DFT results

1. Mg2AgGaSe4 (I-42m): r²SCAN (remark: without LO-TO splitting) highest-frequency Γ mode without LO–TO splitting 282 1/cm
2. Sn2PbGeSe2Te2 (Pm), +1.6% biaxial strain in the (001) plane, other dimensions held: rVV10 (remark: without LO-TO splitting) highest-frequency Γ mode without LO–TO splitting 172 1/cm
3. Ga3PSb2 (I-4m2), pressurized to 1 GPa: r²SCAN (remark: without LO-TO splitting) highest-frequency Γ mode without LO–TO splitting 328 1/cm
4. Ca4Zn2SbAsBi2 (Cm): r²SCAN (remark: without LO-TO splitting) highest-frequency Γ mode without LO–TO splitting 248 1/cm
5. Cd2Si2AsP3 (C2), constrained to the Cd2Ge2AsP3 lattice: GGA-PBEsol (remark: without LO-TO splitting) highest-frequency Γ mode without LO–TO splitting 432 1/cm
6. CoNi2Cu (P4/mmm): HSE (remark: doubtful: the run may have ended in a false, metastable or unconverged electronic or spin state; without LO-TO splitting) highest-frequency Γ mode without LO–TO splitting 349 1/cm
7. CdZn3Se4 (R3m): BLYP (remark: without LO-TO splitting) highest-frequency Γ mode without LO–TO splitting 234 1/cm
8. MoB3 (R-3m): CHGNet 0.3.0 (machine-learned potential) (remark: without LO-TO splitting) highest-frequency Γ mode without LO–TO splitting 759 1/cm
9. Au2AgAl (Immm): HSE (remark: without LO-TO splitting) highest-frequency Γ mode without LO–TO splitting 237 1/cm
10. Hf2ScN (P63/mmc): PET-OMat-S (machine-learned potential) (remark: without LO-TO splitting) highest-frequency Γ mode without LO–TO splitting 476 1/cm
11. 18R-ZnS: r²SCAN (remark: without LO-TO splitting) highest-frequency Γ mode without LO–TO splitting 341 1/cm [lab value: ZnS (F-43m): highest zone-centre phonon 277 cm⁻¹ (Raman scattering at room temperature)]
12. ZrSe3 (P21/m), -1% uniaxial strain along [010]: GFN1-xTB (tight binding) (remark: without LO-TO splitting) highest-frequency Γ mode without LO–TO splitting 249 1/cm [lab value: unstrained ZrSe3 (monoclinic quasi-1D ZrSe3, P21/m): highest zone-centre phonon 302 cm⁻¹ (300 K, Raman scattering)]
13. CoAuSn4 (P4/mmm): HSE (remark: without LO-TO splitting) highest-frequency Γ mode without LO–TO splitting 178 1/cm
14. BaMgSe2 (P63/mmc): r²SCAN (remark: without LO-TO splitting) highest-frequency Γ mode without LO–TO splitting 278 1/cm
15. TaNbAs2O10 (Amm2), constrained to the TaNbV2O10 lattice: GGA-PBEsol (remark: without LO-TO splitting) highest-frequency Γ mode without LO–TO splitting 950 1/cm
16. RhIrCu6 (P4/mmm): PET-OMat-S (machine-learned potential) (remark: without LO-TO splitting) highest-frequency Γ mode without LO–TO splitting 237 1/cm
17. Nb2W3C2N3 (P3m1): GGA-PBEsol (remark: without LO-TO splitting) highest-frequency Γ mode without LO–TO splitting 712 1/cm
18. W2N (P63/mmc): PET-OMAD-S (machine-learned potential) (remark: without LO-TO splitting) highest-frequency Γ mode without LO–TO splitting 583 1/cm
19. Na2CsNbO4 (I-42m), -3% biaxial strain in the (001) plane, other dimensions held: r²SCAN (remark: without LO-TO splitting) highest-frequency Γ mode without LO–TO splitting 825 1/cm
20. GaAlNP (P3m1), -2.25% [11-20] uniaxial strain, lateral dimensions fixed: r²SCAN (remark: without LO-TO splitting) highest-frequency Γ mode without LO–TO splitting 743 1/cm
21. Cd5S3Te2 (I-4m2), -2.25% [001] uniaxial strain, lateral dimensions fixed: GGA-PBEsol (remark: without LO-TO splitting) highest-frequency Γ mode without LO–TO splitting 280 1/cm
22. Ba3BeN2Se (P4/mmm): r²SCAN (remark: without LO-TO splitting) highest-frequency Γ mode without LO–TO splitting 1134 1/cm
23. TaWGeSi3 (P4mm), under biaxial strain of +1.6% in the (100) plane, other dimensions fixed: PET-MAD-S 1.6 (machine-learned potential) (remark: without LO-TO splitting) highest-frequency Γ mode without LO–TO splitting 343 1/cm
24. CdIn2SiN4 (I-42m), pressurized to 10 GPa: PET-MAD-S 1.6 (machine-learned potential) (remark: without LO-TO splitting) highest-frequency Γ mode without LO–TO splitting 834 1/cm
25. Lu2TeS (R3m): HSE (remark: without LO-TO splitting) highest-frequency Γ mode without LO–TO splitting 302 1/cm
26. open-framework Si (Si24), under +3.38% shear between [010] and [001]: spline MEAM (force field) (remark: without LO-TO splitting) highest-frequency Γ mode without LO–TO splitting 614 1/cm [lab value: unstrained Si (diamond, Fd-3m): highest zone-centre phonon 15.56 THz (Raman spectroscopy)]
27. alpha-ThSi2-type LaGe2, +1.5% uniaxial deformation along [001]: HSEsol (remark: without LO-TO splitting) highest-frequency Γ mode without LO–TO splitting 225 1/cm
28. B19 TiAu (Pmma), +1.5% biaxial strain in the (001) plane, other dimensions held: r²SCAN (remark: without LO-TO splitting) highest-frequency Γ mode without LO–TO splitting 200 1/cm
29. Ti3Zn2Ga (P4/mmm), biaxially strained by -1.5% in the (001) plane: HSE (remark: without LO-TO splitting) highest-frequency Γ mode without LO–TO splitting 257 1/cm
30. Gd2BiO2 (I4/mmm), +1% uniaxial deformation along [001]: GGA-PBEsol (remark: without LO-TO splitting) highest-frequency Γ mode without LO–TO splitting 506 1/cm
31. Cs2SiCl5I (I4mm): N12 (remark: without LO-TO splitting) highest-frequency Γ mode without LO–TO splitting 410 1/cm
32. Ni2AuCd (P4/mmm): HSE (remark: without LO-TO splitting) highest-frequency Γ mode without LO–TO splitting 218 1/cm